Computed values

We ran BLYP on P1 Ru1 Se1 [P2_1/c] (+2.25% biaxial strain in the (001) plane) and found that its E_strain is 16.60 meV atom⁻¹ and its mean in-plane stress (negative in compression) is 6.191 GPa.

We ran vdW-DF-C09 on Pt1 S6 Sn1 Ti1 [R3] (+2.4% biaxial strain in the (0001) plane) and found that its V/N is 20.4 A^3/atom.

When Ag1 Al1 In1 La1 [F-43m] (on the lattice of MgLaAgIn) is calculated with HSE06, the calculated electronic band gap is 0.00 eV.

When Au1 La1 O1 S2 [P2_1] is calculated with r2SCAN+D3(BJ) (remark: doubtful: it includes the strain energy of another functional's geometry), the heat of formation is -1.52 eV atom⁻¹.

We ran r2SCAN on digallium pentatelluride [I4/m] (+1.2% shear strain between [001] and [110]) and found that its ⟨d_NN⟩ is 2.705 Å, its minimum first-shell distance around Ga is 2.649 Å and its longest center-to-vertex distance in the Ga coordination polyhedron is 2.653 Å.

We ran PBEsol on Cd2SnS3 [P-3m1] and found that its C44 is 36.11 GPa, its Poisson's ratio (Voigt–Reuss–Hill average) is 0.318, its longitudinal wave speed c_L in a polycrystal is 4.484 km s⁻¹, its polycrystalline transverse sound velocity is 2.317 km s⁻¹ and its Debye temperature (elastic) is 279.7 K.

When Cr1 Cu8 W1 [P2/m] is calculated with vdW-DF3-opt1, the V/N is 11.9 A^3/atom.

We ran MACE-MPA-0 (machine-learned potential) on Ag4 Mg3 Sc1 [P4/mmm] and found that its Hill-averaged shear modulus G_H is 25.73 GPa, its Hill-averaged Young's modulus is 67.42 GPa, its C11 is 108.6 GPa, its C12 is 23.11 GPa, its C13 is 50.71 GPa and its C33 is 68.66 GPa.

We ran rVV10 on N2 O2 S2 Se1 [C2/c] (at 1.5 GPa) and found that its lowest q = 0 optical phonon frequency ν_opt (minus sign if imaginary) is 47.12 cm⁻¹.

We ran HSE12s on Ca3 Pt4 Zn1 [I4/mmm] and found that its V/N is 18.9 A^3/atom.

When ordered GaTe0.5Se0.5 [P-6m2] (+2.4% uniaxial strain along [11-20], other dimensions held) is calculated with PET-OMAD-S+D3(BJ) (machine-learned potential), the E_strain is 3.678 meV atom⁻¹ and the tension-positive uniaxial stress is 1.885 GPa.

We ran MS-PBEl on Cs2GeCl4Br2 [I4/mmm] and found that its V/N is 37.1 A^3/atom.

We ran r2SCAN0 on ordered Zn0.5Cd0.5SnPAs [C2] (+3% uniaxial strain along [001]) and found that its calculated electronic band gap is 1.57 eV.

When ordered Ga0.75Al0.25Sb [Amm2] (+2.4% uniaxial strain along [001], other dimensions held) is calculated with r2SCAN, the calculated E_g^dir is 0.369 eV.

Experimentally, unstrained Mn2As (P4/nmm) has a volume of 14.86 Å³/atom (diffraction). When dimanganese arsenide [P4/nmm] (+1% uniaxial strain along [100]) is calculated with HSE06, the V/N is 17.9 A^3/atom.

When lithium strontium orthosilicate [I-42m] is calculated with B3LYP, the calculated electronic band gap is 7.36 eV.